DFT results

Crystal & Space group & Case & Theory & Remark & Result & lab value \\
\hline
TaAl2 & I41/amd & - & r2SCAN meta-GGA & - & theoretical density 8.16 g/cm3; ΔE vs. competing phases 87 meV per atom; atomization energy per atom 5.32 eV per atom; DOS at the Fermi level 0.31 per eV per atom & - \\
rock-salt lanthanum nitride & Fm$\bar{3}$m & - & r²SCAN+rVV10 & - & net magnetization 0.0 μB/atom & - \\
ScPb & I41/amd & - & r2SCAN meta-GGA & - & cell volume per atom 24 Å³/atom & - \\
HfRuGa & P-62m & (10-10) surface & DFT (PBEsol) & - & E$_{surf}$ 2.4 J m⁻² & - \\
ε-tantalum nitride & P$\bar{6}$2m & - & Ziman's formula (on r²SCAN's electron-phonon coupling, with PBEsol's spin-orbit correction) & - & relative temperature coefficient of the electron-phonon resistivity, d(ln ρ)/dT, at 300 K 0.438 % per K & - \\
Zr$_{4}$InC$_{2}$(023) & Cmcm & - & r2SCAN meta-GGA & - & work function Φ 3.6 eV & - \\
MgBeSn$_{2}$P$_{4}$ & I$\bar{4}$ & - & r2SCAN meta-GGA & - & lattice thermal conductivity κ$_{a}$ at 300 K from r2SCAN BTE calculations 20.93 W m-1 K-1; κ$_{lat}$,b (300 K, BTE, r2SCAN) 20.93 W m-1 K-1; κ$_{ph}$ ∥ c (300 K, BTE, r2SCAN) 20.09 W m-1 K-1; phonon mean free path at which the normalized cumulative κ$_{L}$ reaches 0.5 (BTE with r2SCAN, T = 300 K) 281.4 nm; directionally averaged lattice thermal conductivity κ$_{l}$ at 300 K for a monoisotopic composition (Peierls–Boltzmann equation, r2SCAN) 22.52 W m-1 K-1; fractional four-phonon contribution to the inverse lifetime of heat-carrying phonons at 300 K from Boltzmann transport theory at the r2SCAN level 6.1 % & - \\
Sr3ScCrO6 & R-3c & - & r²SCAN+U & - & compression modulus 122 GPa & - \\
Cu$_{2}$SiSe$_{2}$S & Cmc2$_{1}$ & - & B3LYP & without LO-TO splitting & top zone-centre optical mode 438 cm-1 & - \\
SrFeSbO$_{5}$ & Pbam & - & derived from displacements and Berry phases for the dielectric response (r²SCAN) & - & frequency of the softest polar mode 88 cm-1 & - \\
wurtzite cadmium telluride & P6$_{3}$mc & - & HSE06 with spin-orbit coupling & - & proportion of Rashba-type spin texture at the CB edge calculated with HSE06 100 %; proportion of conduction band edge spin polarization along one axis, HSE06 hybrid functional 50 %; overall uniaxial spin fraction at the conduction band minimum in HSE06 50 %; valley splitting at the valence band maximum (HSE06) 0.000 meV; offset of the smallest direct gap above the band gap from the HSE06 hybrid functional with spin-orbit interaction 0.00 eV & - \\
CaIr$_{2}$Al$_{10}$ & Cmcm & - & r2SCAN meta-GGA & - & net magnetization 0.0 μB/atom & - \\
FeSi-type ruthenium monosilicide & - & - & r2SCAN meta-GGA & - & max. principal κ$_{L}$ (300 K, BTE, r2SCAN) 15.96 W m-1 K-1 & - \\
Sc$_{2}$ZrN$_{2}$(103) & Immm & - & r2SCAN meta-GGA & - & work function Φ 2.8 eV & - \\
β-gadolinium molybdate & P$\bar{4}$2$_{1}$m & - & r2SCAN meta-GGA & - & compression modulus 62 GPa & - \\
Ga$_{2}$GeTe & I$\bar{4}$2d & - & HSE06 hybrid DFT & - & calculated minimum direct band gap 1.13 eV & - \\
Sc2MgO & R-3m & - & r2SCAN meta-GGA & - & modulus of elasticity in shear 42 GPa; Young's modulus 107 GPa & - \\
CrMnB$_{2}$ & Amm2 & - & r2SCAN meta-GGA & - & modulus of elasticity in shear 214 GPa; Young's modulus 504 GPa & - \\
AgZnGaS$_{3}$ & Cm & - & r2SCAN meta-GGA & - & electronic contribution to the dielectric constant from r2SCAN 6.05 & - \\
CdBeS2 & I-42d & - & HSE06, on the structure from r²SCAN, of the electrons alone, at long wavelengths & - & Δn (HSE06) 0.077; HSE06 refractive index 2.278 & - \\
SrZr(BO3)2 & R-3 & - & r2SCAN meta-GGA & - & theoretical density 4.02 g/cm3; ΔE vs. competing phases -7 meV per atom; atomization energy per atom 6.84 eV per atom & - \\
NiTi$_{2}$O$_{2}$(PO$_{4}$)$_{2}$ & P2$_{1}$/c & - & Boltzmann equation in r²SCAN+U & without scattering by spins & κ$_{lat}$ anisotropy ratio (max/min) at 300 K from BTE calculations using r2SCAN with a Hubbard U correction 1.27; lowest directional κ$_{L}$ at 300 K (r2SCAN+U, phonon BTE) 5.47 W m-1 K-1; r2SCAN+U BTE lattice thermal conductivity κ$_{lat}$ at 300 K, averaged over x, y and z 6.06 W m-1 K-1; mean phonon thermal conductivity κ$_{ph}$ at 300 K and 20 nm grain size calculated using r2SCAN with a Hubbard U correction 2.83 W m-1 K-1 & - \\
Cs$_{2}$Cd$_{2}$S$_{3}$ & C2/m & - & r²SCAN+rVV10 & - & ΔH$_{f}$ -1.1 eV per atom & - \\
ScMg$_{2}$Sn & I4/mmm & - & r²SCAN+rVV10 & - & maximum magnetic moment on an individual atom 0.28 Bohr magnetons; μ_0M_s 0.09 T; absolute value of the spin polarization at E$_{F}$ 30 % & - \\
HoCo2Ge2 & I4/mmm & - & r2SCAN meta-GGA & 4f moments left out & maximum magnetic moment on an individual atom 0.87 Bohr magnetons; μ_0M_s 0.00 T; absolute value of the spin polarization at E$_{F}$ 0.00 %; lowest energy among non-FM spin configurations, referenced to FM -24 meV per magnetic atom & saturation moment per atom 1.78 μB (in a saturating field, along c, 1.85 K, SQUID magnetization isotherm up to 70 kOe) \\
InNbS$_{2}$ & P$\bar{6}$m2 & - & r²SCAN+rVV10 & - & cell volume per atom 20 Å³/atom & - \\
Pt$_{8}$In$_{2}$As & P4/mmm & - & r2SCAN meta-GGA & - & modulus of elasticity in shear 67 GPa; Young's modulus 182 GPa & - \\
Ca$_{2}$Ga$_{3}$Ge & Pmm2 & - & r2SCAN meta-GGA & - & theoretical density 4.43 g/cm3; ΔE vs. competing phases 3 meV per atom; atomization energy per atom 3.37 eV per atom; DOS at the Fermi level 0.25 per eV per atom & - \\
Sr$_{8}$P$_{5}$I(211) & I$\bar{4}$ & - & r²SCAN+rVV10 & may be polar & E$_{surf}$ 0.8 J m⁻² & - \\
Fe$_{3}$(P$_{2}$O$_{7}$)$_{2}$ & P2$_{1}$/c & - & r²SCAN+U & - & minimum optical vibrational frequency 114 cm-1 & - \\
HfZnAl & Imma & - & r2SCAN meta-GGA & - & ΔH$_{f}$ -0.4 eV per atom & - \\
BiCrO$_{4}$ & I4$_{1}$/amd & - & r2SCAN meta-GGA & - & net magnetization 0.2 μB/atom & - \\